Task: estimate the Boltzmann equation in PET-MAD, on a structure that the potential relaxed and DFT didn't result for anatase-type O₂Sn (I4₁/amd) (temperature: 300).
Answer: MLIP-BTE fraction of phonon thermal conductivity arising from intermode tunneling at 300 K 1.29 %, 4-phonon scattering normalised by total scattering for heat-transporting modes at 300 K (phonon Boltzmann equation, MLFF) 6.5 %, phonon MFP at 50% of cumulative κL at 300 K from the Boltzmann transport equation with an MLIP 51.1 nm, a-axis lattice thermal conductivity at 300 K (BTE, machine-learned potential) 24.93 W/(m K), lattice contribution to the thermal conductivity along b at 300 K (Boltzmann transport, ML interatomic potential) 24.93 W/(m K) and c-axis lattice thermal conductivity at 300 K from the Boltzmann transport equation with a machine-learned potential 19.42 W/(m K)
When O2Sn (P42/mnm) is measured, the thermal conductivity is 98 W/(m K) (along c, 300 K). When O2Sn (rutile, P42/mnm) is measured, the thermal conductivity is 55 W/(m K) (in the basal plane).

Task: estimate the r2SCANh result for Au₂CdS₄Si (I-42d).
Answer: computed smallest direct gap 3.63 eV, computed band gap with SOC 3.31 eV, crystal density 5.05 g/cm³ and signed distance to the hull of all other phases (positive above) 99 meV/atom

Task: estimate the r2SCAN+rVV10 result for Cs₄GeSnTe₈Zn₂ (P-1).
Answer: average volume per atom 39.9 Å³/atom

Q: What does r2SCAN+U give for FNi₂O₄V (P2₁/c)?
A: The average volume per atom is 12.7 Å³/atom.

Task: estimate the isotropic Eliashberg theory in r2SCAN result for Nb₄O₅Ti (P4/mmm) (spin-orbit: if heavy).
Answer: isotropic Eliashberg Tc (r2SCAN, SOC-corrected where applicable) 0.8 K

Q: What does HSE06 give for Mn₃NbO₈ (Immm)?
A: The E_form is -1.98 eV per atom.

Q: What does r2SCAN+U give for K5Cu3O4 (P-1)?
A: The bulk modulus K is 30 GPa.

Task: estimate the r2SCAN+D4 result for LuSc2N2 (P-3m1).
Answer: magnetic moment per atom 0.00 μB per atom

Q: What does perturbation theory (r2SCAN) give for Bi4CuRh4SnIr3Te3Se8 (R3) (temperature: 600, bands: hse06, carriers: electrons, doping: 19)?
A: The AMSET input high-frequency relative permittivity is 25.6.

Q: What does r2SCAN give for Al₇N₈Y (Cm)?
A: The crystal density is 3.59 g/cm³, the signed distance to the hull of all other phases (positive above) is 152 meV/atom and the crystal binding energy relative to isolated atoms is 5.74 eV per atom.

Task: estimate the Boltzmann equation in r2SCAN result for GaN₃Ra₃ (P6₃/m) (temperature: 300).
Answer: mean fractional phonon linewidth at T = 300 K from r²SCAN Boltzmann transport calculations 3.06 % and ratio of coherence conductivity κc to total lattice thermal conductivity κL at 300 K (BTE with the r2SCAN functional) 7.04 %

Q: What does r2SCAN give for an ErS₂Sr(10-17) slab (R-3m)?
A: The surface energy γ is 0.75 J m⁻².

Task: estimate the anisotropic Eliashberg theory in r2SCAN result for YNb5C6 (C2/m) (spin-orbit: if heavy).
Answer: anisotropic Migdal–Eliashberg critical temperature Tc (r²SCAN, SOC-corrected where applicable) 11.6 K

Task: estimate the revTPSS result for AlMn₂Ti (Fm-3m).
Answer: crystal density 5.97 g/cm³ and Fermi-level density of states 0.40 per eV per atom

Task: estimate the r2SCAN result for BaGaO₅ScSr (C2).
Answer: bulk modulus K 117 GPa

Q: What does r2SCAN+U give for O₈Si₂V₃ (Pc)?
A: The computed band gap is 0.60 eV.

Q: What does r2SCAN, with independent particles give for Ta2Os3IrZn2 (P-4m2)?
A: The imaginary refractive index k of the film at 365 nm is 3.57 and the film refractive index at 365 nm is 4.52.

Task: estimate the r2SCAN result for NaLaAl4Si4 (P4/mmm).
Answer: crystal density 3.30 g/cm³, signed distance to the hull of all other phases (positive above) 57 meV/atom, crystal binding energy relative to isolated atoms 4.03 eV per atom and Fermi-level density of states 0.21 per eV per atom

Task: estimate the r2SCAN, for the best-conducting or the mean polarisation result for CHf₄N₃ (Pm-3m).
Answer: Epl of the lowest plasmon mode (best-conducting or average polarization) 2.88 eV

Task: estimate the r2SCAN result for a B₁₂Y(211) slab (Fm-3m).
Answer: surface energy γ 2.94 J m⁻²

Q: What does r2SCAN+rVV10 give for Li₃P (P6₃/mmc)?
A: The magnetic moment per atom is 0.00 μB per atom.

Task: estimate the PBEsol result for AlB₂Cr₂ MAB phase.
Answer: average volume per atom 9.2 Å³/atom

Task: estimate the r2SCAN, at 0 K, by one route result for MgO₂Zn (Pna2₁).
Answer: Ps 80.8 μC/cm2

Q: What does r2SCAN give for GeO₄Ti (P2₁/c)?
A: The crystal density is 5.18 g/cm³, the signed distance to the hull of all other phases (positive above) is 46 meV/atom and the crystal binding energy relative to isolated atoms is 5.85 eV per atom.

Task: estimate the Boltzmann equation in r2SCAN result for HfTiSnO6 (P42nm) (temperature: 300).
Answer: mean κ_lat at T = 300 K obtained by solving the phonon Boltzmann equation with r2SCAN force constants 8.32 W/(m K), lattice thermal conductivity along the least conductive direction at 300 K (r2SCAN) 8.10 W/(m K), max-to-min anisotropy ratio of the phonon thermal conductivity at 300 K from r²SCAN BTE calculations 1.07, mean fractional phonon linewidth at T = 300 K from r²SCAN Boltzmann transport calculations 2.21 % and ratio of coherence conductivity κc to total lattice thermal conductivity κL at 300 K (BTE with the r2SCAN functional) 6.05 %

Task: estimate the r2SCAN result for B₈LiN₃Sc₆ (P-3m1).
Answer: crystal density 3.63 g/cm³, signed distance to the hull of all other phases (positive above) 77 meV/atom, crystal binding energy relative to isolated atoms 6.12 eV per atom and Fermi-level density of states 0.25 per eV per atom

Task: estimate the r2SCAN+D4 result for an α-Zr(10-13) slab.
Answer: E_vac − EF 3.51 eV
In experiments on Zr (P63/mmc), the work function is 3.9 eV (thermionic emission).

Task: estimate the Boltzmann equation in r2SCAN result for O₃Pb₂Rb₂ (I2₁3) (temperature: 300).
Answer: Tr(κL)/3 (r2SCAN, T = 300 K) 1.07 W/(m K), lowest principal lattice thermal conductivity at 300 K from the phonon Boltzmann equation with r2SCAN force constants 1.07 W/(m K), max-to-min anisotropy ratio of the phonon thermal conductivity at 300 K from r²SCAN BTE calculations 1.00, mean fractional phonon linewidth at T = 300 K from r²SCAN Boltzmann transport calculations 5.86 % and ratio of coherence conductivity κc to total lattice thermal conductivity κL at 300 K (BTE with the r2SCAN functional) 17.29 %

Task: estimate the HSE06 result for CsGa₂NaSb₈ (Pmn2₁).
Answer: computed smallest direct gap 0.81 eV

Q: What does r2SCAN give for BO₄V (P2/c)?
A: The E_form is -2.50 eV per atom.

Q: What does r2SCAN give for N₄Si₂Ta (R3m) (remark: the magnetic order is undecided)?
A: The maximum on-site magnetic moment is 0.30 Bohr magnetons, the spontaneous magnetization is 0.14 T, the unsigned degree of spin polarisation at EF is 76 % and the energy of the lowest non-ferromagnetic order relative to the ferromagnetic state is 0.0 meV per magnetic atom.

Task: estimate the rev-vdW-DF2 result for AsBiSTe₂ (R3m).
Answer: magnetic moment per atom 0.00 μB per atom